vdW-DF3-opt2 run on wurtzite GaN in P63mc finished: cell parameter a = 3.201 Å, lattice constant c = 5.220 Å [experiment: a = 3.19, c = 5.19 Å (hexagonal)]
vdW-DF-cx run on Co2B in I4/mcm finished: m_spin(Co) = 0.99 μ_B [experiment: ordered moment 0.8 μB (tetragonal CuAl2-type, for Co)]
HSE06 hybrid DFT run on perovskite SmScO3 finished: high-frequency dielectric constant ε_∞ = 4.19
G0W0 from HSE06 run on Mg2GeSe4 in Pnma, r2SCAN-optimized structure finished: computed E_g^dir = 3.33 eV [experiment: band gap 2.02 eV (orthorhombic, single crystal)]
r2SCAN+U run on GdFeO3 in Pnma (remark: the highest of several in any direction; with HSE06's ε∞) finished: ω_LO(Γ) = 651 1/cm
BLYP run on EuB6 in Pm-3m finished: cell parameter a = 4.186 Å [experiment: a = 4.19 Å (CaB6 type, neutron powder diffraction)]
r2SCAN0 run on Sc3CrO6 in R-3 finished: cell parameter a = 8.731 Å, lattice constant c = 10.185 Å [experiment: a = 8.82, c = 10.22 Å]
PBE0 run on LiSrAl3N4 in P-1 finished: ΔH_f = -1.25 eV per atom
r2SCANh run on Ce3Ga3Ge2O10S3 in P-62c finished: computed band-gap energy = 2.40 eV
B3LYP run on zincite (ZnO) finished: maximum phonon frequency at Γ with the non-analytical term correction = 571 1/cm [experiment: zone-centre LO phonon 583 cm⁻¹ (wurtzite, E1 (E perpendicular to c))]
HSE06 hybrid DFT run on low-BaSi2O5 finished: computed band-gap energy = 6.57 eV
LAK run on delafossite CuFeO2 in R-3m finished: cell parameter a = 3.078 Å, lattice constant c = 17.254 Å [experiment: a = 3.035, c = 17.156 Å (single crystal)]
DFT (PBE) run on CsCl-type TmAu finished: cell parameter a = 3.553 Å [experiment: a = 3.52 Å (diffraction)]
AFQMC run on wurtzite CdS, r2SCAN+rVV10 optimized structure finished: crystal cohesive energy = 2.87 eV per atom [experiment: cohesive energy 2.84 eV per atom (heats of formation)]
r2SCANh run on brannerite-type MgV2O6 in C2/m finished: cell parameter a = 9.293 Å, b-axis length = 3.434 Å, lattice constant c = 6.780 Å, beta = 110.82 ° [experiment: a = 9.296, b = 3.5, c = 6.741 Å (monoclinic brannerite-type, powder XRD, on the paper's own axes)]
PBE+D3 run on CrP4 in C2/c finished: cell parameter a = 5.144 Å, b-axis length = 10.631 Å, lattice constant c = 5.613 Å, beta = 110.13 ° [experiment: a = 5.191, b = 10.76, c = 5.771 Å (on the paper's own axes)]
OFR2 run on L21 Ni2NbAl finished: cell parameter a = 5.933 Å [experiment: a = 5.97 Å]
vdW-DF3-opt2 run on B1 CaTe finished: cell volume per atom = 31.6 A^3/atom [experiment: volume 31.93 Å³/atom (diffraction)]
revTPSS run on NbAu2 in P6/mmm finished: ΔH_f = -0.17 eV per atom
r2SCAN+D4 run on CuAl2O4 in Fd-3m finished: m_spin(Cu) = 0.69 μ_B
HSEsol run on Cu3Mg(OH)6Cl2 in P-3m1 finished: cell volume per atom = 10.5 A^3/atom [experiment: volume 10.88 Å³/atom (293 K, diffraction)]
vdW-DF3-opt2 run on body-centered cubic Mo finished: cell parameter a = 3.145 Å [experiment: a = 3.146 Å (X-ray powder camera)]
HSEsol run on CuSiO3·H2O in R-3 finished: ΔH_f = -1.73 eV per atom [experiment: formation enthalpy -324.8 kcal/mol for CuSiO3(H2O) (dioptase)]
HSE06 hybrid DFT run on Lu5In3 in P63/mcm finished: cell volume per atom = 27.5 A^3/atom
rev-vdW-DF2 run on monoclinic NaSbS2 in C2/c finished: ΔH_f = -0.74 eV per atom
r2SCAN0 run on ReB4 in P63/mmc finished: C33 = 1133 GPa, C44 = 220 GPa, C66 = 265 GPa
B3LYP run on Rb2CuVS4 in Fddd finished: computed band-gap energy = 2.69 eV
DFT-LDA run on ilmenite FeTiO3 in R-3 finished: B_0 = 224 GPa [experiment: bulk modulus 177 GPa (high-pressure X-ray diffraction)]
vdW-DF2 run on B2 ZrCo in Pm-3m finished: cell volume per atom = 17.3 A^3/atom [experiment: volume 16.09 Å³/atom (diffraction)]
SCAN run on PbFCl-type LaOCl finished: ΔH_f = -3.56 eV per atom [experiment: formation enthalpy -1011 kJ/mol]
DD-r2SCANH run on olivine Tm2ZnS4, r2SCAN-optimized structure (remark: 4f levels left out) finished: computed E_g^dir = 3.89 eV [experiment: band gap 3.6 eV (olivine type)]
BEEF-vdW run on β-Ge3N4 in P63/m finished: cell parameter a = 8.139 Å, lattice constant c = 3.120 Å [experiment: a = 8.038, c = 3.074 Å (powder)]